Computed values

Within PBEsol, WAlAs (110) [I4mm, tetragonal] (film 11.6 angstroms in thickness) is found to have a density of states within about 0.2 eV of the Fermi energy of 0.599 states/eV per atom. Within LDA, a neutral Sb_Bi center in BiSbTe3 [R3m, rhombohedral] (vs. pure elements, 35 atoms/cell) (remark: doubtful: it includes the strain energy of another functional's geometry) is found to have a defect formation energy of 0.21 eV. ordered Ga0.2Al0.8P [R3m, rhombohedral] was studied in PET-OMAD-S (machine-learned potential), where its lowest zone-center optical phonon frequency (negative if imaginary) equals 61.47 1/cm. A (111) film of NiAg3 (about 9 Å thick, with Cu for the outermost Ag) was studied in PBEsol, where its vacuum work function equals 4.71 eV. Within RPBE, rock-salt ScN (110) [Fm-3m, cubic] (film 4.7 angstroms in thickness) is found to have a vacuum work function of 3.10 eV. Within TPSS, a Sn_Si center (site 5 of 5) in Co4NiSi10 [R-3m, rhombohedral] (Sn doping level: 10%) is found to have a density of states within about 0.4 eV of the Fermi energy of 0.295 states/eV per atom. A sheet of SbGaSe2Te [R3m] (2 layers) was studied in PBE+D4 (remark: doubtful), where its vacuum work function equals 4.25 eV. Within r2SCAN, a neutral V_La center in Ca3La3Pb2 [R-3m, rhombohedral] (32-atom host supercell) is found to have a density of states within about 0.4 eV of the Fermi energy of 0.756 states/eV per atom. The (110) facet of sphalerite (ZnS) (film 3.9 angstroms in thickness) was studied in HSE06@PBE, where its CBM depth below vacuum equals 3.05 eV. In experiments on it, the electron affinity is 3.8 eV ((110) face, photoemission ionisation energy minus band gap). Within PBEsol, SnSi4C3Ge2 (11-20) [R3m, rhombohedral] (film 7.0 angstroms in thickness) (remark: doubtful: it includes the strain energy of another functional's geometry) is found to have a surface energy of 0.95 J/m². Within r2SCAN, AuAg3Cu8Sn4 [Cm, monoclinic] is found to have a density of states within about 0.4 eV of the Fermi energy of 0.273 states/eV per atom. BaSrZrTiO6 [I-4, tetragonal] was studied in PBEsol, where its mean atomic volume equals 13.2 Å³/atom. Within LDA, the (0001) surface of RhRu2 [P-3m1] (13.2 Å film) is found to have a vacuum work function of 5.37 eV. Within r2SCAN, an atomically thin sheet of ordered Al0.75Ga0.25Te is found to have a CBM depth below vacuum of 3.43 eV. An atomically thin sheet of delta-GaSe (thickness of 2 layers) was studied in GLLB-SC, where its electron band mass equals 0.16 mₑ. Within rev-vdW-DF2, a neutral Ti_Mn center in MnNiTi2O6 [R3, rhombohedral] (40-atom host supercell) is found to have a M_tot per cell of 8.998 μ_B and a maximum site-projected spin moment of 4.221 μ_B. Ti3CN2 [P-3m1, trigonal] was studied in LDA, where its density of states within about 0.4 eV of the Fermi energy equals 0.378 states/eV per atom. Within PBEsol, a Bi_Ge center (site 5 of 6) in ordered Si0.5Ge0.5 [P3m1, trigonal] (1 out of 18) is found to have a calculated largest spacing between adjacent energy levels near the Fermi level of 0.204 eV and a calculated HOMO-LUMO energy gap ΔE_HL of 0.000 eV. Measurements on Si0.5Ge0.5 (alloy, amorphous) find an optical gap of 1.45 eV (film, hydrogenated a-Si,Ge:H, about 50 at.% Ge, glow discharge, Tauc plot). Within LDA, an atomically thin sheet of ScGe2SbS5 [P3m1, trigonal] (1L nanosheet) is found to have a calculated minimum vertical band gap of 0.911 eV. An atomically thin sheet of Sb2Se2Te [R3m, rhombohedral] (thickness of 2 layers) was studied in r2SCAN+D3(BJ) (remark: doubtful), where its CBM depth below vacuum equals 5.01 eV. CuSi2P3 (11-20) [P3m1, trigonal] (film 7.5 angstroms in thickness) was studied in PBE, where its vacuum work function equals 4.85 eV. Within PBE, a Fe_Co center in YCoGa5 [P4/mmm, tetragonal] (1 out of 4) is found to have a unit-cell parameter a of 4.227 Å, a unit-cell edge length c of 6.852 Å, an average nearest-neighbor distance at the 8-coordinate dopant site of 2.467 Å and an atomic volume change ΔΩ/Ω_0 of 0.199 %. Within MACE-MPA-0 (machine-learned potential), B2 ScRu [Pm-3m] is found to have a mean atomic volume of 16.6 Å³/atom. Experiment gives ScRu (Pm-3m) a volume of 16.43 Å³/atom (diffraction). A (001) slab of PbBi (thickness of about 13 Å, with substitution of the outermost Pb by Sn) was studied in PBEsol, where its vacuum work function equals 4.42 eV. Within PBE, the (11-20) surface of TiHfCN [R-3m] (7.8 Å film) (remark: doubtful: it includes the strain energy of another functional's geometry) is found to have a surface energy of 3.19 J/m². A neutral Si interstitial in Ge3Si5 [Amm2] (under +4.5% of biaxial strain in the (001) plane, 32-atom cell, Ge-rich) was studied in LDA (remark: doubtful: it includes the strain energy of another functional's geometry), where its defect formation energy equals 2.54 eV. Within PBE, VAu4 [I4/m, tetragonal] is found to have a mean atomic volume of 17.2 Å³/atom. Within PBE, NiPd3Pt2Si3 [Amm2] is found to have a mean Ni–neighbor distance (4 nearest neighbors) of 2.371 Å. An atomically thin sheet of 3R-MoTe2 (1L nanosheet) was studied in rVV10, where its E_f equals -0.06 eV/atom. N substituting for O in RbCuO [I4/mmm] (25% N) was studied in mBJ, where its calculated HOMO-LUMO energy gap ΔE_HL equals 1.116 eV. A neutral V_Si center (site 1 of 7) in Sn2Si7C [P1, triclinic] (30-atom host supercell) was studied in PBEsol, where its maximum change in position of a host atom equals 2.283 Å. Within PET-OMat-S+D3(BJ) (machine-learned potential), NbAsP [C2/m, monoclinic] is found to have a mean atomic volume of 16.9 Å³/atom.